Sn5MgO6 in P4mm was studied in PBE0@PBE, where its calculated band gap Eg equals 1.53 eV.
Within PBEsol, BaSnHf₂O₆ in Pmm2 (remark: doubtful) is found to have a hole eff. mass (directional harmonic avg.) of 2.312 m₀.
Within LDA, WZrS2Te2 in P-6m2 is found to have a DOS within ~0.2 eV of EF of 0.517 states/eV per atom.
Within mBJ, Ag2MgHgAs2S6 in P1 (+0.75% uniaxial strain along [100]) is found to have a hole eff. mass (directional harmonic avg.) of 1.360 m₀.
Li₂AuCuCd₄ in R3m was studied in PBEsol, where its heat of formation equals -0.19 eV/atom.
SrMg₂Sb₂ in P-3m1 was studied in PBE, where its C33 equals 65.02 GPa and its C44 equals 26.77 GPa.
As measured, unstrained GaN (F-43m) has a highest zone-centre phonon of 552 cm⁻¹. zinc-blende GaN in F-43m (+2.4% uniaxial strain along [001], other dimensions held) was studied in LDA (remark: without LO-TO splitting), where its maximum zone-center phonon frequency (no LO-TO splitting) equals 537 cm^-1.
CuGaAl in Pmmm was studied in PBEsol, where its cell length a equals 2.885 Å, its unit cell dimension b equals 4.066 Å, its lattice parameter c equals 4.102 Å, its mass density equals 5.530 g cm⁻³ and its ⟨dNN⟩ equals 2.498 Å.
TiMoCo6 in P-6m2 was studied in PBEsol, where its heat of formation equals -0.21 eV/atom.
InSn₅ in F222 was studied in PET-OMat-S (machine-learned potential), where its volume equals 28.2 Å3/atom.
Within PBE, GeAs₂STe₃ in Imm2 is found to have a volume of 27.9 Å3/atom.
Pt₂SSe₃ in P-1 was studied in optB88-vdW (remark: doubtful: it relaxed to a cell whose proportions differ from the given one's by over 8%), where its volume equals 21.4 Å3/atom.
Within r²SCAN, Nb₂TiVSe₈ in C2/m is found to have a DOS within ~0.4 eV of EF of 0.439 states/eV per atom, a spin polarisation in the vicinity of the Fermi level of 52.71 % and a largest single-site spin moment (m_max) of 1.829 μB.
Sr₂InNbO₆ in P4/mmm was studied in LDA (remark: doubtful: the gap is so narrow that the bands may be inverted), where its hole eff. mass (directional harmonic avg.) equals 0.641 m₀.
Within CHGNet 0.3.0 (machine-learned potential), SrAl₂TiO₆ in P4/mmm is found to have a minimum optical phonon frequency ω_min at the Γ point (imaginary modes negative) of -422.4 cm^-1.
BaSi₂ in P4₃32 was studied in PET-OMat-S (machine-learned potential), where its energy per atom referenced to the Pnma structure equals 43.65 meV/atom.